First-principles data

GeP (P3̄m1) by vdW-DF-cx → V/N 20.1 Å³/atom [measured: GeP (C2/m): volume = 20.75 Å³/atom (90 K, diffraction)]
Ni2CuAl4 (R3m) by r2SCAN → V/N 13.2 Å³/atom
LuF3 (P63/m) by r2SCAN → V/N 12.6 Å³/atom
CaIr₂In₂ intermetallic (I4/mmm) by SevenNet-0 (machine-learned potential) → V/N 22.2 Å³/atom
ordered Cd₀.₅Zn₀.₅O (I4̄2d) by MACE-MPA-0 (machine-learned potential) → V/N 14.5 Å³/atom
WAlO₄ (tungsten aluminum oxide) (C2/m), +3% biaxial strain in the (100) plane by HSE06 → V/N 10.2 Å³/atom [measured: unstrained WAlO4 (C2/m): volume = 9.78 Å³/atom (diffraction)]
NiGeF₄ (C2/c), at 3 GPa by MACE-MPA-0 (machine-learned potential) → V/N 12.8 Å³/atom
WCo2Ni (I-4m2) by r2SCAN → V/N 11.7 Å³/atom
Pd₂AgSn intermetallic (P4/mmm) by MACE-MPA-0 (machine-learned potential) → V/N 17.3 Å³/atom
tetragonal CaTiO₃ perovskite, -3% biaxial strain in the (001) plane by r2SCAN → V/N 10.8 Å³/atom [measured: unstrained CaTiO3 (I4/mcm): volume = 11.76 Å³/atom (298 K, diffraction)]
VPt₄Si₅ (vanadium platinum silicide) (P3m1) by HSE06 → V/N 15.9 Å³/atom
CsCuGeF₆ (P312) by PBE0 → V/N 18.9 Å³/atom